| compound | space group | system | method | remark | result | lab value |
|---|---|---|---|---|---|---|
| Ba2CaSe2F2 | No. 115 | - | MS0 | - | computed smallest direct gap 3.293 eV | - |
| Y6ScGaN8 | No. 10 | - | WC | doubtful: it includes the strain energy of another functional's geometry | energy of formation -1.62 eV/atom | - |
| Fe2Mn3Pt2Ni | No. 25 | +1.5% (001) biaxial strain | PBEsol+DMFT | - | largest lasting moment of a d shell in the paramagnet 3.300 μB; largest instantaneous moment of a d shell 3.524 μB | - |
| Ca2IrO4 | No. 139 | - | HSE06 hybrid DFT | doubtful: the cell isn't fully relaxed | lowest optical phonon at the zone centre (negative if imaginary) 63.28 cm⁻¹ | - |
| Mg2SnSe4 | No. 36 | - | HSE06 hybrid DFT | - | density 4.832 g/cm³; mean distance to the nearest neighbour 2.643 Å; lattice constant a 3.895 Å; lattice constant b 13.01 Å; lattice constant c 13.11 Å; mean distance from the Se site to its first shell of neighbours 2.719 Å | - |
| Ni3In2Bi | No. 191 | under biaxial strain of +2.25% in the (0001) plane, other dimensions fixed | MACE-MPA-0 (machine-learned potential) | - | energy relative to the unstrained cell 11.16 meV/atom; mean in-plane stress, positive in tension 4.110 GPa | - |
| BaBiO3 | Pm-3m | - | rSCAN | - | computed band gap 0.00 eV | - |
| MnC18N5H16O4 | P-1 | - | rev-vdW-DF2 | - | computed band gap 0.44 eV | - |
| ZnAl4As4Se | R3m | - | SG4 | without LO-TO splitting | top optical phonon 382 cm-1 | - |
| Zr2WAl | No. 123 | - | optPBE-vdW | without LO-TO splitting | top optical phonon 261 cm-1 | - |
| CuInTe2 | I-42d | -2% biaxial strain in the (001) plane | r2SCAN meta-GGA | - | volume 29.8 Å³/atom | unstrained CuInTe2 (I-42d): volume = 29.33 Å³/atom (diffraction) |
| Cr6InP | No. 200 | - | DFT (PBEsol) | - | lowest optical phonon at the zone centre (negative if imaginary) 147.8 cm⁻¹ | - |
| Mn7Ge | Fm-3m | - | PET-OMat-S (machine-learned potential) | - | lowest optical phonon at the zone centre (negative if imaginary) 94.15 cm⁻¹ | - |
| RuNi5 | No. 38 | under biaxial strain of +3.6% in the (010) plane, other dimensions fixed | r2SCAN meta-GGA | - | net moment 0.83 μB/atom | - |
| HfFe2 | Fd-3m | - | HISS | - | density of states within about 0.2 eV of the Fermi level 0.260 states/eV per atom; spin polarisation near the Fermi level 36.86 %; largest spin moment on one atom 2.869 μB | - |
| TaTiCo3Cu | No. 160 | uniaxially strained by +1.6% along [0001] | optB88-vdW | - | density of states within about 0.2 eV of the Fermi level 1.321 states/eV per atom | - |
| Mn4SnSb3 | No. 187 | parallel spin configuration | DFT-LDA | - | largest spin moment on one atom 2.427 μB | - |
| TaV3Co4Ge4 | No. 6 | - | r2SCAN meta-GGA | - | lattice constant a 6.094 Å; lattice constant b 3.652 Å; lattice constant c 6.952 Å; density 9.230 g/cm³; mean distance to the nearest neighbour 2.385 Å | - |
| Mg2Mn2S3Se | No. 8 | - | DFT (PBEsol) | doubtful | hole mass (harmonic mean over directions) 1.199 m_e | - |
| Hf5Zr3Pt2Cu2 | Cm | at 3 GPa | r2SCAN meta-GGA | - | longest distance from Cu to its first shell of neighbours 3.238 Å; change in volume -2.056 % | - |
| CdSnO2 | No. 25 | under an applied pressure of 8 GPa | PET-OMat-S+D3(BJ) (machine-learned potential) | - | volume 15.0 Å³/atom | - |
| Zr3Pt2NiSi3 | Imm2 | on the lattice of Ti3Pt2NiSi3 | DFT (PBEsol) | - | hole mass (harmonic mean over directions) 1.225 m_e | - |
| LaAlP2O6 | No. 166 | under an applied pressure of 15 GPa | GW (G₀W₀@HSE06) | - | computed smallest direct gap 5.265 eV | - |
| MoTiS2Te2 | No. 187 | - | rSCAN | doubtful: the smearing may have much effect on the result | spin polarisation near the Fermi level 30.52 %; largest spin moment on one atom 0.087 μB | - |
| PdMnO2 | R-3m | - | AM05 | - | density of states within about 0.2 eV of the Fermi level 0.544 states/eV per atom; mean Fermi velocity 2.473 10⁵ m/s; spin polarisation near the Fermi level 15.39 %; largest spin moment on one atom 3.060 μB | - |
| CsScS2 | P63/mmc | - | DFT (PBEsol) | - | energy of formation -1.78 eV/atom | - |
| C2F6Hg2O6S2 | No. 2 | under an applied pressure of 3 GPa | r2SCAN+D3(BJ) | doubtful | mean electron mass 5.54 m_e | - |
| TaS2 (tantalum disulfide) | No. 205 | - | DFT-LDA | - | volume 17.7 Å³/atom | TaS2 (Fmm2): volume = 35.06 Å³/atom (diffraction) |
| BaYAgTe3 | No. 63 | - | AM05 | doubtful: it includes the strain energy of another functional's geometry | energy of formation -1.26 eV/atom | - |
| RbKMg2BiSb | No. 39 | - | r2SCAN meta-GGA | doubtful: it includes the strain energy of another functional's geometry | energy relative to the Imm2 order -0.151 meV/atom | - |
| bcc iron | No. 229 | +2% (110) biaxial strain | r2SCAN meta-GGA | - | net moment 2.66 μB/atom | unstrained Fe (Im-3m): saturation moment per atom = 2.22 μB (bulk) |
| BaPt3Si | No. 129 | - | r2SCAN meta-GGA | - | elastic constant C33 190.1 GPa; elastic constant C44 57.18 GPa; Poisson's ratio (Hill average) 0.326; longitudinal speed of sound in a polycrystal 3.909 km/s; transverse speed of sound in a polycrystal 1.984 km/s; elastic Debye temperature 244.8 K | - |